[r²SCAN] HgBr2 [Cmc21, no. 36], external pressure of 4.5 GPa: calculated direct gap E_g,dir = 2.113 eV; vs experimental value: HgBr2 (Cmc21) at ambient pressure: band gap = 3.6 eV (diffuse reflectance)
[GGA-PBEsol] ordered In0.75Ga0.25Te0.25S0.75 [Pm, no. 6]: calculated direct gap E_g,dir = 1.149 eV